First-principles data

KCdCl2Br (P4/mmm)
functional: BLYP
enthalpy of formation: -1.51 eV per atom

ordered CaS$_{0.5}$Se$_{0.5}$ (I$\bar{4}$2d)
functional: DFT-PBEsol
cell volume per atom: 32.3 Å3/atom

Ge4Si7C (P3m1)
functional: DFT (r2SCAN)
crystal density: 3.573 g cm⁻³
mean nearest-neighbour (NN) spacing: 2.282 Å
cell parameter a: 3.790 Å
c lattice constant: 18.65 Å
avg. 1NN shell distance (Ge site): 2.332 Å

NbMnRuGa (F$\bar{4}$3m)
functional: MACE-MPA-0 (machine-learned potential)
arithmetic mean of the Voigt and Reuss shear moduli: 106.0 GPa
Hill Young's modulus E$_{H}$: 272.9 GPa
elastic tensor component C$_{11}$: 315.9 GPa
elastic tensor component C$_{12}$: 163.5 GPa
elastic tensor component C$_{44}$: 132.2 GPa
Hill-averaged Poisson ratio: 0.288

Ag$_{2}$CuIn (P3m1)
functional: WC
mean carrier speed at the Fermi energy: 11.13 10⁵ m/s

fct CoPt
functional: MEAM (force field)
cell volume per atom: 13.5 Å3/atom
measured: volume = 13.34 Å³/atom (diffraction)

F (C2/m)
functional: HSE06+D3(BJ)
calculated bandgap energy: 6.56 eV

Ag$_{2}$TaNbO$_{6}$ (R3)
functional: MACE-MPA-0 (machine-learned potential)
elastic tensor component C$_{44}$: 29.66 GPa
Hill-averaged Poisson ratio: 0.357
longitudinal wave velocity of the polycrystalline aggregate: 4.786 km/s
polycrystalline transverse sound velocity: 2.259 km/s
θ$_{D}$ from elastic constants: 324.6 K

Y$_{3}$Co$_{4}$As$_{4}$ (Immm)
functional: HISS
D(E) averaged from about 0.4 eV below to about 0.4 eV above E$_{F}$: 0.267 states/eV per atom

Ga$_{2}$TeSe$_{2}$ (P1), (001) plane strained biaxially by +1.2%
functional: DFT-PBEsol
electron band mass: 0.13 m0

ScInGe (Cmcm)
functional: PET-OMat-S (machine-learned potential)
bulk modulus B$_{0}$: 70 GPa

GaSF (P3m1), 0.5 GPa
functional: G0W0+BSE
index of refraction n at a wavelength of 589 nm accounting for electron-hole attraction: 2.076